H (No. 65) by rev-vdW-DF2 -> density 0.119 g/cm³, mean distance to the nearest neighbour 0.750 Å, shortest distance from H to another atom 0.750 Å; vs experiment: H2 (solid, P63/mmc): density 88.5 kg/m³ (5 K, normal hydrogen)
WP (No. 194) by r²SCAN -> density 12.34 g/cm³, mean distance to the nearest neighbour 2.458 Å, lattice constant a 3.223 Å, lattice constant c 6.426 Å, shortest distance from W to another atom 2.458 Å; vs experiment: WP (Pnma): density 12.365 g/cm³ (X-ray)
Li₂TaVO₆ (No. 148) by GGA-PBE -> density 5.618 g/cm³, mean distance to the nearest neighbour 1.919 Å, lattice constant a 5.076 Å, lattice constant c 13.58 Å, mean distance from the V site to its 6 nearest neighbours 1.886 Å
BaMnPb2 (I4/mmm) by GGA-PBEsol -> density 8.086 g/cm³, mean distance to the nearest neighbour 3.058 Å, lattice constant a 4.573 Å, lattice constant c 23.83 Å, mean distance from the Pb site to its first shell of neighbours 3.253 Å
L12 Ni₃Pt (No. 221) by GGA-PBEsol -> density 13.20 g/cm³, mean distance to the nearest neighbour 2.546 Å, lattice constant a 3.601 Å, mean distance from the Pt site to its 12 nearest neighbours 2.546 Å; vs experiment: a = 3.646 Å (295 K)
SbCl3 (R-3) by PBE+D3(BJ) -> density 2.946 g/cm³, mean distance to the nearest neighbour 2.458 Å, lattice constant a 7.133 Å, lattice constant c 17.50 Å, mean distance from the Cl site to its 2 nearest neighbours 2.744 Å; vs experiment: SbCl3 (Pnma): density 3.14 g/cm³ (from unit cell)
CdIn₂SnO₆ (No. 187) by r²SCAN -> density 6.721 g/cm³, mean distance to the nearest neighbour 2.069 Å, lattice constant a 3.558 Å, lattice constant c 12.55 Å, mean distance from the Sn site to its 5 nearest neighbours 2.022 Å
Ba3Zr2SnO9 (P4/mmm) by GGA-PBEsol -> density 6.573 g/cm³, mean distance to the nearest neighbour 2.245 Å, lattice constant a 4.172 Å, lattice constant c 12.44 Å, mean distance from the Zr site to its 6 nearest neighbours 2.087 Å
wurtzite AlP by GGA-PBE -> density 2.307 g/cm³, mean distance to the nearest neighbour 2.382 Å, lattice constant a 3.886 Å, lattice constant c 6.379 Å, mean distance from the P site to its 4 nearest neighbours 2.384 Å; vs experiment: AlP (cubic, F-43m): density 2.4 g/cm³ (300 K)
La2ScAlO6 (P4/mcc) by GGA-PBEsol -> density 6.231 g/cm³, mean distance to the nearest neighbour 2.041 Å, lattice constant a 5.466 Å, lattice constant c 7.951 Å
TaMoS2Se2 (P3m1) by PBE+D3(BJ) -> density 7.183 g/cm³, mean distance to the nearest neighbour 2.477 Å, lattice constant a 3.290 Å, lattice constant c 12.31 Å, mean distance from the Ta site to its 6 nearest neighbours 2.517 Å
InCuSe (No. 67) by LDA -> density 5.035 g/cm³, mean distance to the nearest neighbour 2.413 Å, lattice constant a 5.607 Å, lattice constant b 10.35 Å, lattice constant c 5.850 Å, mean distance from the Se site to its 2 nearest neighbours 2.218 Å
TaC (No. 194) by GGA-PBEsol -> density 12.41 g/cm³, mean distance to the nearest neighbour 2.133 Å, lattice constant a 3.694 Å, lattice constant c 4.369 Å, mean distance from the C site to its 4 nearest neighbours 2.146 Å; vs experiment: TaC (NaCl type, Fm-3m): density 14.5 g/cm³ (X-ray density)
Cu₂CdZnO₄ (No. 6) by r²SCAN -> density 6.083 g/cm³, mean distance to the nearest neighbour 1.977 Å, lattice constant a 5.368 Å, lattice constant b 3.255 Å, lattice constant c 5.762 Å, β of the conventional cell 90.90 °
Ca2GeO4 (P63mc) by GGA-PBEsol -> density 3.497 g/cm³, mean distance to the nearest neighbour 1.852 Å, lattice constant a 5.656 Å, lattice constant c 7.430 Å, shortest distance from Ca to another atom 1.964 Å; vs experiment: Ca2GeO4 (α): density 3.62 g/cm³
Ga₃P₂As (No. 156) by GGA-PBEsol -> density 4.574 g/cm³, mean distance to the nearest neighbour 2.368 Å, lattice constant a 3.897 Å, lattice constant c 9.549 Å, mean distance from the Ga site to its 4 nearest neighbours 2.387 Å
Ca₄SbI₅ (No. 139) by PBE+D3(BJ) -> density 3.766 g/cm³, mean distance to the nearest neighbour 3.084 Å, lattice constant a 6.230 Å, lattice constant c 20.83 Å, mean distance from the Sb site to its 6 nearest neighbours 3.078 Å
HfSnNO (R3m) by GGA-PBEsol -> density 8.680 g/cm³, mean distance to the nearest neighbour 2.259 Å, lattice constant a 3.204 Å, lattice constant c 21.12 Å, mean distance from the Sn site to its 6 nearest neighbours 2.934 Å
TaNbSe2Te2 (P3m1) by PBE+D3(BJ) -> density 8.083 g/cm³, mean distance to the nearest neighbour 2.658 Å, lattice constant a 3.531 Å, lattice constant c 13.07 Å, mean distance from the Ta site to its 6 nearest neighbours 2.695 Å
beta-Li₃VO₄ by GGA-PBEsol -> density 2.695 g/cm³, mean distance to the nearest neighbour 1.801 Å, lattice constant a 6.282 Å, lattice constant b 5.414 Å, lattice constant c 4.918 Å, mean distance from the V site to its 4 nearest neighbours 1.713 Å; vs experiment: a = 6.326, b = 5.446, c = 4.947 Å (diffraction, on the paper's own axes)
WMn (No. 65) by GGA-PBE -> density 14.26 g/cm³, mean distance to the nearest neighbour 2.584 Å, lattice constant a 3.138 Å, lattice constant b 4.317 Å, lattice constant c 4.106 Å, mean distance from the W site to its 14 nearest neighbours 2.800 Å
Ba₂ZrTiO₆ (No. 225) by GGA-PBEsol -> density 6.246 g/cm³, mean distance to the nearest neighbour 2.174 Å, lattice constant a 8.154 Å, shortest distance from Ti to another atom 1.983 Å
zinc-blende MgS by GGA-PBEsol -> density 2.076 g/cm³, mean distance to the nearest neighbour 2.446 Å, lattice constant a 5.650 Å, shortest distance from Mg to another atom 2.446 Å; vs experiment: a = 5.62 Å (zincblende); MgS (Fm-3m): density 2.66 g/cm³ (calculated from X-ray cell)
Ti2Ta2Ir5Ni (P4mm) by GGA-PBEsol -> density 16.57 g/cm³, mean distance to the nearest neighbour 2.643 Å, lattice constant a 3.232 Å, lattice constant c 14.18 Å, mean distance from the Ir site to its first shell of neighbours 2.843 Å
HgS (No. 186) by r²SCAN -> density 7.379 g/cm³, mean distance to the nearest neighbour 2.571 Å, lattice constant a 4.199 Å, lattice constant c 27.43 Å, mean distance from the Hg site to its 4 nearest neighbours 2.571 Å; vs experiment: HgS (cinnabar, P3121): density 8.176 g/cm³ (298 K, artificial)
pyrite-type PtP₂ (No. 205) by GGA-PBEsol -> density 9.242 g/cm³, mean distance to the nearest neighbour 2.255 Å, lattice constant a 5.695 Å, mean distance from the P site to its 4 nearest neighbours 2.339 Å; vs experiment: density 9.25 g/cm³ (pyrite), a = 5.695 Å (C2)
TaSn (No. 194) by GGA-PBEsol -> density 9.604 g/cm³, mean distance to the nearest neighbour 2.628 Å, lattice constant a 4.841 Å, lattice constant c 10.21 Å, mean distance from the Ta site to its 4 nearest neighbours 2.680 Å
AcCl₃ (No. 176) by r²SCAN -> density 4.709 g/cm³, mean distance to the nearest neighbour 3.040 Å, lattice constant a 7.710 Å, lattice constant c 4.567 Å, mean distance from the Cl site to its 3 nearest neighbours 3.049 Å; vs experiment: density 4.81 g/cm³ (printed as specific gravity), a = 7.64, c = 4.56 Å (hexagonal)
chalcopyrite CuGaS₂ by GGA-PBEsol -> density 4.406 g/cm³, mean distance to the nearest neighbour 2.285 Å, lattice constant a 5.310 Å, lattice constant c 10.55 Å, mean distance from the S site to its 4 nearest neighbours 2.295 Å; vs experiment: density 4.37 g/cm³ (gallite, chalcopyrite type, from X-ray cell), a = 5.36 Å (298 K)
MoMnN (No. 119) by GGA-PBE -> density 8.212 g/cm³, mean distance to the nearest neighbour 2.021 Å, lattice constant a 4.162 Å, lattice constant c 7.698 Å, mean distance from the Mo site to its 3 nearest neighbours 2.068 Å
Ca₂Cl₃Br (No. 156) by PBE+D3(BJ) -> density 2.586 g/cm³, mean distance to the nearest neighbour 2.770 Å, lattice constant a 4.113 Å, lattice constant c 11.68 Å, mean distance from the Ca site to its 6 nearest neighbours 2.782 Å
Nb₇Cu₆ (No. 166) by GGA-PBEsol -> density 8.987 g/cm³, mean distance to the nearest neighbour 2.554 Å, lattice constant a 4.913 Å, lattice constant c 27.36 Å, mean distance from the Cu site to its 12 nearest neighbours 2.699 Å